Simulation summary

[r²SCAN+SOC] Ba3MgY3Se8 (space group R-3m, #166), neutral vacancy on the yttrium sublattice, 30-site supercell: electronic density of states near the Fermi level (within about 0.4 eV) = 0.286 states/eV per atom
[PBEsol] Mg3Cd3S2Te4 (space group P1), P substituting for S (next to 2 Cd and 2 Mg), 1 in 6: net spin magnetisation per cell = 0.982 μB, largest atomic spin magnetic moment = 0.298 μB
[HSE06] Ni4Mn3Fe (space group I4/mmm): total magnetic moment per atom = 2.27 μB/atom
[PBEsol] AuAsTe4 (space group C2/m, #12): Debye temperature from elastic constants = 193.5 K
[HSE06] Cs2SnCl4Br2 (space group I4/mmm, #139), chlorine-site oxygen, substituted fraction x = 1/16: ΔE_sub = 1.89 eV
[PBEsol] Ca2Ir2Ga (space group Immm, #71), (100)-oriented surface, slab thickness = 8.0 Å: workfunction = 3.35 eV
[r²SCAN+SOC] ThRh2B2C (space group I4/mmm, #139), (100)-oriented surface, slab thickness = 5.8 Å: workfunction = 4.12 eV
[HSE06+D3(BJ)] TiHf2TaSe8 (space group C2/m, #12): electronic density of states near the Fermi level (within about 0.4 eV) = 0.272 states/eV per atom
[DD-RSH-CAM] K2NaInSb2 (space group Cmce, #64), neutral vacancy on the antimony sublattice (9-fold site), 24-site supercell: net spin magnetisation per cell = 1 μB, largest atomic spin magnetic moment = 0.105 μB
[r2SCAN] Y4ScAg5 (space group P4/mmm, #123): average volume per atom = 23.0 Å^3/atom
[r²SCAN+rVV10] Na2CrMoO4 (space group P2/m): electronic density of states near the Fermi level (within about 0.4 eV) = 0.088 states/eV per atom, spin polarization around the Fermi energy = -29.83 %, largest atomic spin magnetic moment = 2.652 μB
[HSE06] SrPbSe2 (space group P4/mmm, #123), (110)-oriented surface, slab thickness = 9.2 Å: conduction band minimum below the vacuum level = 3.07 eV
[rVV10] CsCl-type VRu, (110)-oriented surface, slab thickness = 6.3 Å: workfunction = 4.87 eV
[r²SCAN-L] TiMo2Al2 (space group P4/mbm, #127): electronic density of states near the Fermi level (within about 0.4 eV) = 0.409 states/eV per atom
[PBEsol] Ga6NP5 (space group P3m1), neutral P vacancy (site 3 of 5), 48-atom cell (remark: doubtful: the moment doesn't fit the electron count, so bands are partly filled on this k-mesh): net spin magnetisation per cell = 0.778 μB, largest atomic spin magnetic moment = 0.045 μB
[vdW-DF2] AuAl (space group P63/mcm, #193) (remark: doubtful: it includes the strain energy of another functional's geometry): formation enthalpy = -0.30 eV atom⁻¹; vs measured: AuAl (β): formation enthalpy -77.4 kJ/mol
[PET-OMat-S (machine-learned potential)] MoNi5 (space group Cmmm): formation enthalpy = -0.05 eV atom⁻¹
[SCAN+rVV10] GaS (space group Pnnm): computed largest energy gap near the Fermi level = 2.049 eV, computed energy of the lowest unoccupied state relative to the highest occupied state = 2.049 eV; vs measured: GaS (beta polytype, hexagonal, P63/mmc): band gap 2.53 eV (300 K, photomodulated reflectance)
[HSEsol] RbCaSb, film with its surfaces parallel to the (100) planes, about 11 Å thick, with magnesium in place of the outermost calcium: computed E_g = 1.48 eV
[vdW-DF-C09] Fe2IrCo2NiGa2 (space group P-4m2): electronic density of states near the Fermi level (within about 0.4 eV) = 0.707 states/eV per atom, spin polarization around the Fermi energy = -42.24 %, largest atomic spin magnetic moment = 2.715 μB
[vdW-DF3-opt1] BaRh2P2 (space group I4/mmm), neutral Rh-on-P antisite, 25-atom cell, from the pure elements (remark: doubtful: it includes the strain energy of another functional's geometry): E_form = 1.46 eV
[r2SCAN] Ca2Pd (space group P31m, #157), palladium-site nickel (site 2 of 2), substituted fraction x = 1/9: cell parameter a = 7.928 Å, c-axis length = 4.425 Å, ⟨d⟩ from the doped site to its 9 NNs = 3.153 Å, relative change in mean atomic volume = -0.462 %
[MACE-MPA-0 (machine-learned potential)] VW5N6 (space group P-6m2, #187), neutral vacancy on the tungsten sublattice (site 2 of 3), 48-site supercell, all Δμ = 0 relative to the elemental phases: E_form = -0.42 eV
[MACE-MPA-0 (machine-learned potential)] CuPS3 (space group C2/m, #12): formation enthalpy = -0.19 eV atom⁻¹
[LDA] MgZrNi2Bi2 (space group I-42d, #122): computed smallest valence-to-conduction band gap at the same k-point = 0.211 eV
[r2SCAN] Sc2CuGa2 (space group P4/mbm, #127), neutral vacancy on the scandium sublattice, 30-site supercell: average outward displacement of the defect's nearest neighbors = 0.003 Å, largest host-atom relaxation distance = 0.244 Å
[HSE06] K2TaSnO6 (space group Fm-3m, #225), neutral vacancy on the oxygen sublattice, 30-site supercell: electronic density of states near the Fermi level (within about 0.4 eV) = 0.243 states/eV per atom
[r²SCAN+SOC] Hf2ZrAgN (space group P4/mmm, #123), neutral antisite hafnium on the zirconium sublattice, 30-site supercell, all Δμ = 0 relative to the elemental phases (remark: doubtful: it includes the strain energy of another functional's geometry): E_form = 0.11 eV
[PBEsol] Y5SbBi4 (space group Immm, #71), (100)-oriented surface, slab thickness = 8.8 Å: workfunction = 3.89 eV
[LDA] Cr5Fe3 (space group Cmmm, #65), (010)-oriented surface, slab thickness = 3.9 Å: workfunction = 4.42 eV
[r²SCAN+rVV10] RhNiCuZn (space group F-43m, #216), (110)-oriented surface, slab thickness = 4.1 Å: electronic density of states near the Fermi level (within about 0.2 eV) = 0.797 states/eV per atom, spin polarization around the Fermi energy = -53.03 %, largest atomic spin magnetic moment = 0.716 μB
[PBEsol] In2Ga2AsSb3 (space group Amm2, #38), neutral vacancy on the gallium sublattice (next to 2 As and 2 Sb), 32-site supercell, all Δμ = 0 relative to the elemental phases: E_form = 2.06 eV